DFT results

compound	space group	case	functional	theoretical smallest direct gap [eV]	observed
orthorhombic AlBN2	Pmma, no. 51	-	r2SCAN+rVV10	3.068	-
rhombohedral CdGa2O4	R3m, no. 160	under +4.5% shear between [1-100] and [0001]	HSE06@PBE	3.117	unstrained CdGa2O4 (Fd-3m): band gap = 3.5 eV (powder, diffuse reflectance)
monoclinic ScAlN2	C2/m, no. 12	-1.6% (010) biaxial strain	B3LYP	3.350	-
herzenbergite (SnS)	-	uniaxial strain ∥ [001]: +1%	revPBE	0.931	unstrained SnS (alpha-SnS, orthorhombic Pnma): smallest direct gap = 1.3 eV (single crystal, 300 K, spectroscopic ellipsometry)
ZnO	-	under uniaxial strain of +2% in the [11-20] direction, other dimensions fixed	PBEsol	0.603	unstrained ZnO (P63mc): band gap = 3.2 eV (300 K)
beta-SiC	-	-	HSE06@PBE	5.745	smallest direct gap = 6.0 eV (3C, 298 K)
rhombohedral AgTaS3	R3c, no. 161	-	PBEsol	0.875	-
CaH2	P42/mnm	-	rSCAN	3.293	-